DFT results

We ran PBEsol on CaF2-type nickel disilicide (pressure: 3 GPa) and found that its atomic volume is 12.8 Å³/atom. Experiment gives NiSi2 (Fm-3m) at ambient pressure a volume of 13.17 Å³/atom (diffraction).
When Be₃ZnO₄ in I4̄2m ((001) in-plane biaxial strain of +1.5%) is calculated with PBEsol, the ε⊥ (normal to the (001) plane) is -1.760 %.
When InAlPSb in R3m (+2% [112̄0] uniaxial strain) is calculated with MACE-MPA-0+D3(BJ) (machine-learned potential), the lowest zone-centre optic mode frequency (negative when imaginary) is 48.71 cm⁻¹.
We ran optB88-vdW on lithium indium telluride (LiInTe₂) in R3m and found that its atomic volume is 33.1 Å³/atom.
We ran PBE on CuNi4FeS8 in F-43m and found that its electronic DOS in a window of about ±0.4 eV centered on the Fermi energy is 0.573 states/eV per atom.
When Sc₃GaO₆ in R3 is calculated with PBE, the formation energy from the elements is -3.07 eV/atom.
When Ti₃C₂Ge MAX phase (-1% [11̄00] uniaxial strain) is calculated with r²SCAN, the electronic DOS in a window of about ±0.4 eV centered on the Fermi energy is 0.297 states/eV per atom.
We ran HSE06 on a nanosheet of molybdenum diselenide (MoSe₂) (using the MoS₂ cell parameters) and found that its calculated band gap is 1.94 eV.
We ran PBEsol on MoReS6 in P4/m (remark: without LO-TO splitting) and found that its top zone-centre optical mode is 462 cm⁻¹.
We ran PBEsol on KBr in Fm-3m (on the lattice of RbBr) (remark: without LO-TO splitting) and found that its top zone-centre optical mode is 77 cm⁻¹. Experiment gives KBr (Fm-3m) a highest zone-centre phonon of 115 cm⁻¹ (film, far-infrared transmission).
We ran MACE-MPA-0 (machine-learned potential) on TaV3O8 in Amm2 (+0.5% uniaxial strain along [010]) and found that its atomic volume is 13.2 Å³/atom.
We ran PET-OMat-S (machine-learned potential) on WMo in Cmme (pressure: 3 GPa) and found that its atomic volume is 15.8 Å³/atom.